DFT results

In2N6Sc3Y (space group #5); DFT-HSE06; calculated widest gap near the Fermi level 2.601 eV; calculated gap between filled and empty levels 2.601 eV
InN8Sc3Y4 (space group #160), neutral Cu interstitial (Cu_i), calculated in a cell of 48 atoms; DFT-r2SCAN; calculated widest gap near the Fermi level 0.675 eV; calculated gap between filled and empty levels 0.000 eV
As2BaSrZn (space group #36), Al on the Zn site (AlZn), site fraction 1/6; DFT-HSE06; calculated widest gap near the Fermi level 1.080 eV; calculated gap between filled and empty levels 0.000 eV
FeSi2 (space group Cmce), Zr substituting for Fe (site 2 of 2), 1 in 16; DFT-HSE06; calculated widest gap near the Fermi level 1.051 eV; calculated gap between filled and empty levels 1.051 eV; vs experiment: undoped FeSi2 (Cmce): band gap 0.88 eV (thermal gap extrapolated to 0 K, intrinsic resistivity)
chalcopyrite MgP2Si, Ti on the Si site (TiSi), site fraction 1/8; GW (G₀W₀@r²SCAN); calculated widest gap near the Fermi level 2.232 eV; calculated gap between filled and empty levels 2.232 eV; vs experiment: undoped MgP2Si (I-42d): band gap 2.2 eV
MgLa2GeO6 (space group R-3), Hf substituting for La, 1 in 8; DFT-HSE06; calculated widest gap near the Fermi level 5.964 eV; calculated gap between filled and empty levels 0.000 eV
Ge6S3Se2Te (space group Cm), neutral S-on-Se antisite (site 2 of 2), 36-atom cell; DFT-HSE06; calculated widest gap near the Fermi level 0.672 eV; calculated gap between filled and empty levels 0.672 eV
TeZn (space group #181); evGW0@r²SCAN; calculated widest gap near the Fermi level 1.380 eV; calculated gap between filled and empty levels 1.380 eV; vs experiment: TeZn (F-43m): band gap 2.39 eV (2 K)
GaO (space group #71); r²SCAN+D3(BJ); calculated widest gap near the Fermi level 2.495 eV; calculated gap between filled and empty levels 2.495 eV
CrNbO6Sr2 (space group #12), F on the O site (FO) (5-fold site), site fraction 1/18; DD-RSH-CAM (remark: not the ground state); calculated widest gap near the Fermi level 4.056 eV; calculated gap between filled and empty levels 0.000 eV; net spin moment of the cell 8 μB; largest spin moment on one atom 2.584 μB; vs experiment: undoped CrNbO6Sr2 (Fm-3m): band gap 2.36 eV (diffuse reflectance)
Sc2In3GaN6 (space group C2/m), neutral Ga-on-Sc antisite, 36-atom cell; r²SCAN+rVV10 (remark: doubtful: the cells may differ in a second way, such as a distortion that only some of them made, so their differences needn't come from the stated change); calculated widest gap near the Fermi level 1.019 eV; calculated gap between filled and empty levels 1.019 eV
scheelite-type LuVO4 (space group I41/a), Sr substituting for V, 1 in 8; DFT-HSE06; calculated widest gap near the Fermi level 1.896 eV; calculated gap between filled and empty levels 0.344 eV; net spin moment of the cell 3 μB; largest spin moment on one atom 0.548 μB; vs experiment: LuVO4 (I41/amd): optical gap 3.76 eV (at an unstated temperature, by optical absorption, on a single crystal)